DFT results

formula & space group & system & functional & remark & result & measured \\
\hline
Ta2NbVGe2 & P3m1 & - & rev-vdW-DF2 & - & near-Fermi-level density of states (DOS, window half-width ≈ 0.4 eV) 0.635 states/eV per atom & - \\
tetragonal InAg & P4/mmm & +2.4% biaxial strain in the (001) plane & PET-OMat-S (machine-learned potential) & without LO-TO splitting & highest-frequency Γ mode without LO–TO splitting 110 1/cm & - \\
Sn2ZrS3Se3 & - & sheet, on the lattice of TiSn2S3Se3 & PBE & doubtful & ionisation energy 6.00 eV & - \\
rhombohedral Ni3FeLi2O8 & R-3m & +0.75% biaxial strain in the (0001) plane & LDA & - & lattice parameter a 5.647 Å; cell length c 13.56 Å; ρ 4.973 g/cm^3; average distance from each atom to its closest neighbor 1.875 Å; minimum distance from O to its nearest neighbors 1.863 Å; longest O–X distance (X = first-shell neighbor) 1.918 Å & - \\
HfZrN2 & P4/mmm & - & SevenNet-0 (machine-learned potential) & - & volume 12.0 Å³/atom & - \\
hexagonal Sn2Fe3Cr3 & P-6m2 & - & PBEsol & - & volume 13.6 Å³/atom & - \\
Cu2O & Pn-3m & - & PBEsol & - & volume 12.6 Å³/atom & volume = 12.97 Å³/atom (diffraction) \\
Ba2FeVO6 & Pmm2 & - & PBE & - & net magnetization 0.40 μ_B/atom & - \\
Sr2GaSbO6 & I4/m & - & PBE & - & me* 0.31 m_e & - \\
tetragonal HfPbO3 & P4mm & on the lattice of PbTiO3 & LDA & - & calculated direct band gap 2.556 eV & unstrained HfPbO3 (perovskite, Pbam): band gap = 3.4 eV (optical measurement) \\
hexagonal CuO & P63mc & - & PBEsol & - & ρ 5.997 g/cm^3; average distance from each atom to its closest neighbor 1.897 Å; lattice parameter a 3.083 Å; cell length c 5.351 Å; average nearest-neighbor distance at the 4-coordinate Cu site 1.931 Å & CuO (monoclinic, C2/c): density = 6.45 g/cm³ (293 K) \\
monoclinic TiSiN2O & Cc & +1% uniaxial strain along [001], other dimensions held & PBEsol & - & E_strain 0.769 meV/atom; uniaxial stress (tension positive) 1.810 GPa & - \\
wurtzite MgO & P63mc & - & PBE+D3(BJ)-ATM & - & average electronic part of the relative permittivity 3.030; polarization-averaged long-wavelength refractive index 1.741; signed birefringence (nε − nω) 0.027 & MgO (Fm-3m): electronic permittivity = 2.95 (table mostly at 300 K); MgO (periclase, Fm-3m): refractive index = 1.74 (visible light) \\
hexagonal close-packed Zn & - & at 2 GPa & PBEsol & - & volume 13.9 Å³/atom & Zn (P63/mmc) at ambient pressure: volume = 15.21 Å³/atom (diffraction) \\
CdSnSi2O6 & C2/c & - & PBEsol & - & directionally averaged hole effective mass (harmonic mean) 1.257 m_e & - \\
tetragonal ordered Sc0.5In0.5N & P4/mmm & - & PBE & - & volume 12.4 Å³/atom & - \\
cubic Ba4As3 & I-43d & - & PBEsol & - & calculated band-gap energy 0.00 eV & - \\
cubic Zn3Zr & Fm-3m & - & PBE & - & volume 16.5 Å³/atom & - \\
orthorhombic CoRuTaTi & Pmmm & - & PBEsol & - & B0 227 GPa & - \\
hexagonal ordered Ta0.5Nb0.5N & P-6m2 & - & PBE & - & B0 326 GPa & - \\
orthorhombic VTiO4 & Cmmm & +1.6% biaxial strain in the (100) plane, other dimensions held & PBE+U & - & calculated band-gap energy 0.86 eV & - \\
orthorhombic NiPtFe2 & Cmmm & - & PBE & - & E_f -0.14 eV per atom & - \\
trigonal CrRe2 & P-3m1 & - & PBEsol & - & near-Fermi-level density of states (DOS, window half-width ≈ 0.2 eV) 1.066 states/eV per atom & - \\
monoclinic Sn4Cu3Pt & P2/m & - & r2SCAN+SOC & - & near-Fermi-level density of states (DOS, window half-width ≈ 0.2 eV) 0.339 states/eV per atom & - \\